Computed values

formula & space group & system & expt. & method & remark & result \\
\hline
GeSiO$_4$ & Cmmm & (001)-plane biaxial strain: +0.8% & - & PBE & - & cell volume per atom 9 A^3/atom \\
Co$_4$NiSi$_{10}$ & C2/m & uniaxial strain ε = +1.6% along [001] & - & GFN1-xTB (tight binding) & - & cell volume per atom 14 A^3/atom \\
2H-germanium & - & - & - & PBE & - & lowest optical phonon frequency at Γ (imaginary shown as negative) 49.46 cm⁻¹ \\
CaSnS$_2$ & R$\bar{3}$m & - & - & PBE & - & directional harmonic mean hole mass ⟨1/m$_h$*⟩⁻¹ 0.322 m_0 \\
CdIn$_2$Ge$_2$ & I4$_1$/amd & - & - & PBE & - & mass per unit volume 6.333 g/cc; mean distance to the closest neighbouring atom 2.897 Å; length of lattice vector a 5.148 Å; unit-cell parameter c 19.29 Å; average nearest-neighbor distance at the 8-coordinate Cd site 3.039 Å \\
indium antimonide & P4/mmm & - & - & PBEsol+D3(BJ) & - & density of states within about 0.2 eV of the Fermi energy 0.521 states/eV per atom; avg. Fermi velocity v$_F$ 10.89 10⁵ m/s \\
InGaN$_2$ & P3m1 & (11$\bar{2}$0)-plane biaxial strain: -1.5% & In0.5Ga0.5N (alloy, wurtzite, P63mc): band gap 1.75 eV (film, 295 K, optical absorption) & PBE0 & - & calculated band-gap energy 1.9 eV \\
ScTaO4 & Cmmm & - & - & PBE & doubtful & electron effective mass m* 0.86 m_0 \\
B20 manganese monosilicide & P2$_1$3 & uniaxial strain ε = -1.6% along [111] & unstrained MnSi (B20, P213): saturation moment per atom 0.2 μB (spontaneous moment per Mn; helimagnetic in zero field) & LDA & doubtful & total magnetic moment per atom 0.3 Bohr magnetons per atom \\
NiNbS$_4$ & P$\bar{6}$m2 & - & - & PBE+D3(BJ) & - & cell volume per atom 18 A^3/atom \\
Fe3TeO6 & R3 & - & - & r2SCAN & - & total magnetic moment per atom 0.4 Bohr magnetons per atom \\
Hg$_2$Bi & P6/mmm & - & - & PET-OMAD-S (machine-learned potential) & doubtful: it relaxed to a cell whose proportions differ from the given one's by over 8% & cell volume per atom 25 A^3/atom \\